formula, symmetry, case, functional, result, expt.
Ni2CoAl, P3m1, at 2.5 GPa, optB88-vdW, magnetization M 0.45 Bohr magnetons per atom, -
Mn3TiBa4O12, "Cmmm, orthorhombic", -, PBE+U, ΔEf -2.68 eV atom⁻¹, -
Mo2Zr3N5, "R-3m, rhombohedral", -0.5% biaxial strain parallel to (0001), DFT-PBEsol, mean atomic volume 10.9 Å³ per atom, -
rhombohedral Bi, "R-3m, rhombohedral", -, DFT-PBEsol, mean atomic volume 34.4 Å³ per atom, volume = 35.39 Å³/atom (diffraction)